Simulation summary

Q: What does PBEsol give for CdZnGe2O6 (R3)?
A: The formation energy per atom is -1.58 eV per atom.

Q: What does PET-OMat-S (machine-learned potential) give for RuCo4Si10 (R-3m, rhombohedral)?
A: The formation energy per atom is -0.41 eV per atom.

Task: estimate the r²SCAN+rVV10 result for Al3Ta3As8 (P-6, hexagonal) (remark: doubtful: it includes the strain energy of another functional's geometry).
Answer: formation energy per atom -0.03 eV per atom

Task: estimate the PBEsol result for PtSbS3 (C2/m, monoclinic) (remark: doubtful: it includes the strain energy of another functional's geometry).
Answer: formation energy per atom -0.22 eV per atom

Task: estimate the PBE result for V6Ni16GeSi6 (Fm-3m, cubic).
Answer: formation energy per atom -0.43 eV per atom

Q: What does r2SCAN give for Li2CrO4 (Cmcm, orthorhombic)?
A: The formation energy per atom is -2.09 eV per atom.
In experiments on Li2CrO4 (R-3), the formation enthalpy is -2.056 eV/atom (298.15 K, National Bureau of Standards evaluation of thermochemical measurements).

Q: What does PET-OMat-S (machine-learned potential) give for GdCo2SnGe (I4mm, tetragonal)?
A: The formation energy per atom is -0.43 eV per atom.

Q: What does PBEsol give for Mn3Fe4Co (C2/m)?
A: The formation energy per atom is 0.07 eV per atom.

Task: estimate the vdW-DF-C09 result for Fe7CoPdNi5 (P4mm, tetragonal) (remark: doubtful: it includes the strain energy of another functional's geometry).
Answer: formation energy per atom -0.02 eV per atom

Q: What does PBEsol give for ZrVPd2Si4 (P4/mmm, tetragonal)?
A: The formation energy per atom is -0.56 eV per atom.

Task: estimate the MS2 result for ordered Ge0.75Si0.25O2 (Cc, monoclinic) (remark: doubtful: it includes the strain energy of another functional's geometry).
Answer: formation energy per atom -2.04 eV per atom

Task: estimate the rev-vdW-DF2 result for gamma-GeTe.
Answer: formation energy per atom -0.09 eV per atom
Measurements on GeTe (R3m) find a formation enthalpy of -33.4 kJ/mol (298 K).